cubic Na2PtH6 (space group Fm-3m) was studied in HSE06@PBE, where its calculated smallest direct gap equals 5.342 eV.

The (10-10) surface plane of wurtzite ZnS (film 13.1 angstroms in thickness) was studied in HSE06@PBE, where its calculated smallest direct gap equals 3.487 eV. Measurements on bulk ZnS (2H, P63mc) find a band gap of 3.91 eV (2 K, gap at Gamma).

Within GGA-PBEsol, the (001) surface plane of B1 NaF (film 9.3 angstroms in thickness) is found to have a calculated smallest direct gap of 5.762 eV. Measurements on bulk NaF (Fm-3m) find a band gap of 11.5 eV (approximate).

A slab model of the (110) surface of InP (thickness of about 8 Å, with substitution of the outermost P by As) was studied in HSE06@PBE, where its calculated smallest direct gap equals 1.717 eV.

Within HSE, Ga5P4As (space group R3m) is found to have a calculated smallest direct gap of 2.190 eV. In experiments on GaP0.8As0.2 (alloy, F-43m), the smallest direct gap is 2.44 eV (polycrystal, 1e+17 carriers per cm³, 300 K, electroreflectance).

The (110) surface plane of cubic TiPdSi (space group F-43m) (film 8.2 angstroms in thickness) was studied in GGA-PBEsol (remark: doubtful: the gap is so narrow that the bands may be crossed or inverted), where its calculated smallest direct gap equals 0.163 eV.

Ta2O5 (space group Cmmm) was studied in HSE06@PBE, where its calculated smallest direct gap equals 4.581 eV. When Ta2O5 (Amm2) is measured, the band gap is 4.0 eV (powder, diffuse reflectance).

The (010) surface plane of orthorhombic HfSiO4 (space group Cmmm) (film 6.5 angstroms in thickness) was studied in HSE06@PBE, where its calculated smallest direct gap equals 4.043 eV.

The (11-20) surface plane of rhombohedral ordered In0.2Ga0.4Al0.4Sb (space group R3m) (film 4.5 angstroms in thickness) was studied in GGA-PBE, where its calculated smallest direct gap equals 1.359 eV.

A 2D slab of tetragonal LiSbO2 (space group P4mm) (number of layers: 2) was studied in HSE06@PBE, where its calculated smallest direct gap equals 3.242 eV.

Within DFT-LDA, the (001) surface plane of orthorhombic SrCuO2 (film 4.0 angstroms in thickness) is found to have a calculated smallest direct gap of 0.470 eV. As measured, bulk SrCuO2 (Cmcm) has a band gap of 1.42 eV (single crystal, 300 K, polarized absorption).

A 2D slab of monoclinic HfZr2Se6 (space group C2/m) (1L) was studied in HSE06@PBE, where its calculated smallest direct gap equals 1.426 eV.